First-principles data

HSE06+D3(BJ) gives a two-dimensional structure of antimony selenide (Sb$_2$Se$_3$) (#14) (number of layers: 1) a VBM depth below vacuum of 5.63 eV. Measurements on Sb2Se3 (orthorhombic, Pbnm setting, Pnma) find an ionisation energy of 5.13 eV ((100) face, XPS valence band edge and secondary electron cut-off).
PBEsol+SOC gives a slab cut parallel to the (001) plane of MoPt$_2$ (thickness ≈ 12 Å, Au substituted for the outermost Pt) a work function Φ of 5.27 eV.
r²SCAN predicts that the (100) surface of Al$_5$PSb$_4$ (#82) (14.2 Å thick film) (remark: doubtful: it includes the strain energy of another functional's geometry) has a surface energy of 1.15 J m⁻².
r²SCAN gives the point defect Gd$_{La}$ in double perovskite MgLa$_2$GeO$_6$ (site fraction 1/6) a substitution energy of 0.47 eV.
SevenNet-l3i5 (machine-learned potential) gives V6CrMo3Al2 (I4mm) a cell volume per atom of 14.3 Å³/atom.
HISS predicts that the (11-20) surface of Zn3S2Te (P3m1) (7.9 Å film) has a VBM depth below vacuum of 6.31 eV.
GGA-PBEsol gives the (11-20) surface of YMn2Si (R3m) (5.8 Å film) (remark: doubtful) a surface energy of 2.15 J m⁻².
SevenNet-0 (machine-learned potential) predicts that Ba3RuFe2O9 (P-3m1) has a bulk modulus of 112 GPa.
HSE predicts that Ca$_2$BiAs (#123) (remark: doubtful) has a density of electronic states g(E) within roughly 0.2 eV on either side of the Fermi level of 0.324 states/eV per atom and an average v$_F$ of 10.29 10⁵ m/s.
HSE gives Zn$_2$SnSe$_4$ (#121) a calculated widest band gap in the vicinity of the Fermi level of 2.055 eV and a calculated ε(lowest unoccupied) − ε(highest occupied) of 2.055 eV.
r²SCAN gives the neutral point defect Vac$_{Ti}$ in Ti$_3$Bi (#223) (32 atoms per supercell) a density of electronic states g(E) within roughly 0.4 eV on either side of the Fermi level of 1.344 states/eV per atom.
r2SCAN+rVV10 predicts that the point defect Sb$_{Zr}$ in K$_2$Li$_2$ZrTe$_4$ (#5) (site fraction 1/4) (remark: doubtful: it includes the strain energy of another functional's geometry) has a substitution energy of 3.51 eV.
GGA-PBEsol predicts that ReOF2 (C2/m) has a density of electronic states g(E) within roughly 0.2 eV on either side of the Fermi level of 0.206 states/eV per atom.
DD-PBE0 gives calcium tellurate (CaTeO$_4$) (#60) a calculated widest band gap in the vicinity of the Fermi level of 5.590 eV and a calculated ε(lowest unoccupied) − ε(highest occupied) of 5.590 eV.
r2SCAN+D3(BJ) predicts that a sheet of HfTiSnS6 (R3) (1 layer) (remark: doubtful) has an enthalpy of formation of -1.22 eV atom⁻¹.
GGA-PBEsol predicts that the point defect Cd$_{Zn}$ in Mg$_6$IrZn (#139) (site fraction 1/9) has a density of electronic states g(E) within roughly 0.4 eV on either side of the Fermi level of 0.318 states/eV per atom.